| compound | symmetry | system | functional | remark | result | expt. |
|---|---|---|---|---|---|---|
| YScFe2O6 | P-3m1 | - | MACE-MPA-0 (machine-learned potential) | - | frequency of the lowest Γ-point optical mode (negative values denote imaginary frequencies) 94.63 cm-1 | - |
| HfWGa6 | C2/m | - | DFT (LDA) | doubtful: it includes the strain energy of another functional's geometry | E_f -0.17 eV per atom | - |
| SnSi5C6 | P3m1 | under uniaxial strain of -1% in the [0001] direction | PET-OMat-S (machine-learned potential) | - | E(ε) − E(0) 1.695 meV/atom; tension-positive uniaxial stress -4.827 GPa | - |
| Ta2O5 | Pmm2 | shear strain of +0.75% between the [001] and [100] directions | HSE06@PBE | - | calculated smallest direct gap 4.467 eV | unstrained Ta2O5 (Amm2): band gap = 4.0 eV (powder, diffuse reflectance) |
| EuGe2-type CaSi2 | P-3m1 | - | DFT-PBE | - | frequency of the lowest Γ-point optical mode (negative values denote imaginary frequencies) 173.5 cm-1 | - |
| hexagonal-diamond Ge | - | - | DFT-PBEsol | doubtful | c44 36.71 GPa; νH 0.221; empirically predicted hardness HV 6.983 GPa; polycrystalline P-wave velocity 4.958 km/s; S-wave velocity of the polycrystalline material 2.968 km/s; Debye temperature ΘD from the average sound velocity 343.9 K | Ge (Fd-3m): longitudinal speed of sound = 5400 m/s, transverse speed of sound = 3.18 km/s (298 K, quasi-isotropic), Debye temperature = 366 K (calorimetric, low-temperature limit); Ge (diamond, Fd-3m): Poisson's ratio = 0.27 (300 K), Knoop hardness = 800 kgf/mm² (298 K) |
| Cu4Mn4PAs3 | Amm2 | +2% (001) biaxial strain | MACE-MPA-0 (machine-learned potential) | not the ground state | E(ε) − E(0) 2.477 meV/atom; average in-plane normal stress (+ tensile, − compressive) 1.385 GPa | - |
| SrAl2TiO6 | R32 | - | PBE+U | - | calculated smallest direct gap 2.015 eV | - |
| ScPb2TaO6 | Pmm2 | - | DFT-r2SCAN | - | calculated smallest direct gap 3.079 eV | - |
| GeBiSb3Te7 | P3m1 | - | HSE06@PBE | doubtful: the step to a band edge, which was taken from another method's bands, may not hold here | calculated electronic band gap 0.35 eV | - |
| cubic SrHfO3 | - | - | PET-OMAD-S (machine-learned potential) | - | cell volume per atom 13.7 Å³/atom | - |
| Tm3Co11B4 | P6/mmm | - | DFT-PBE | - | unit-cell parameter a 4.988 angstrom; unit-cell edge length c 9.723 angstrom | a = 5.004 Å (Ce3Co11B4 type, 298 K) |